First-principles data

| formula | space group | system | method | result | observed |
|---|---|---|---|---|---|
| Pt2GeSi | Pm | at 2 GPa | DFT (PBEsol) | lattice parameter a 5.665 angstrom; b lattice parameter 3.621 angstrom; c-axis lattice parameter 11.99 angstrom; density ρ 13.26 g/cc; mean nearest-neighbor separation 2.445 angstrom; shortest bond length from Pt to its first coordination sphere 2.397 angstrom | - |
| FeNiB2 (iron nickel boride) | No. 119 | -3% isotropic strain within the (110) plane | DFT (PBEsol) | lattice parameter a 2.919 angstrom; c-axis lattice parameter 14.12 angstrom; density ρ 7.530 g/cc; mean nearest-neighbor separation 1.896 angstrom; shortest bond length from B to its first coordination sphere 1.777 angstrom; distance from B to its farthest first-shell neighbor 1.777 angstrom | - |
| Zn8S2Se3Te3 | No. 6 | - | DFT (PBE) | lattice parameter a 7.137 angstrom; b lattice parameter 4.124 angstrom; c-axis lattice parameter 13.52 angstrom; density ρ 5.038 g/cc; mean nearest-neighbor separation 2.467 angstrom; cell angle beta (conventional cell) 90.03 ° | - |
| tellurium-I | - | +1% isotropic strain within the (0001) plane | PBE+D3(BJ) | lattice parameter a 4.345 angstrom; c-axis lattice parameter 5.905 angstrom; density ρ 6.585 g/cc; relative change in the (0001) interplanar spacing -0.777 % | unstrained Te (trigonal, P3121): a = 4.46, c = 5.95 Å, density = 6.2 g/cm³ |
| NbMoN2 (niobium molybdenum nitride) | No. 164 | at p = 10 GPa | DFT (r2SCAN) | lattice parameter a 2.859 angstrom; c-axis lattice parameter 5.715 angstrom; density ρ 8.900 g/cc; mean nearest-neighbor separation 2.175 angstrom; shortest bond length from Nb to its first coordination sphere 2.201 angstrom; distance from Nb to its farthest first-shell neighbor 2.201 angstrom | - |
| Pb3ZrTi2O9 | P4mm | - | DFT (LDA) | lattice parameter a 3.930 angstrom; c-axis lattice parameter 12.35 angstrom; density ρ 8.292 g/cc; mean nearest-neighbor separation 2.037 angstrom; shortest bond length from O to its first coordination sphere 1.771 angstrom; distance from O to its farthest first-shell neighbor 2.166 angstrom | - |
| AgZn2GaO4 (silver zinc gallium oxide) | No. 10 | at p = 2 GPa | DFT (PBEsol) | lattice parameter a 5.373 angstrom; b lattice parameter 2.944 angstrom; c-axis lattice parameter 6.233 angstrom; density ρ 6.952 g/cc; mean nearest-neighbor separation 2.001 angstrom; shortest bond length from O to its first coordination sphere 1.970 angstrom | - |
| W2MoSi6 (tungsten molybdenum silicide) | No. 12 | uniaxial [100] strain of -1.5% | DFT (PBEsol) | lattice parameter a 8.324 angstrom; b lattice parameter 3.208 angstrom; c-axis lattice parameter 9.602 angstrom; density ρ 8.822 g/cc; mean nearest-neighbor separation 2.566 angstrom; shortest bond length from Si to its first coordination sphere 2.556 angstrom | - |
| Sc3Cr2Si3 (scandium chromium silicide) | No. 63 | - | DFT (PBE) | lattice parameter a 3.954 angstrom; b lattice parameter 10.50 angstrom; c-axis lattice parameter 13.05 angstrom | - |
| Sc5Al2P7 (scandium aluminum phosphide) | No. 12 | -1% isotropic strain within the (010) plane | DFT (r2SCAN) | lattice parameter a 11.68 angstrom; b lattice parameter 5.296 angstrom; c-axis lattice parameter 8.175 angstrom; density ρ 3.283 g/cc; mean nearest-neighbor separation 2.541 angstrom; shortest bond length from P to its first coordination sphere 2.460 angstrom | - |
| rutile hafnium dioxide | - | - | DFT (PBE) | lattice parameter a 4.860 angstrom; c-axis lattice parameter 3.224 angstrom; density ρ 9.181 g/cc; mean nearest-neighbor separation 2.095 angstrom; shortest bond length from Hf to its first coordination sphere 2.095 angstrom; distance from Hf to its farthest first-shell neighbor 2.098 angstrom | HfO2 (phase not stated): density = 10.2 g/cm³ |
| hexagonal trisodium antimonide | - | - | DFT (r2SCAN) | lattice parameter a 5.320 angstrom; c-axis lattice parameter 9.473 angstrom; density ρ 2.728 g/cc; mean nearest-neighbor separation 3.111 angstrom; shortest bond length from Sb to its first coordination sphere 3.072 angstrom; distance from Sb to its farthest first-shell neighbor 3.457 angstrom | a = 5.366 Å, density = 2.67 g/cm³ (hexagonal, calculated from crystal structure) |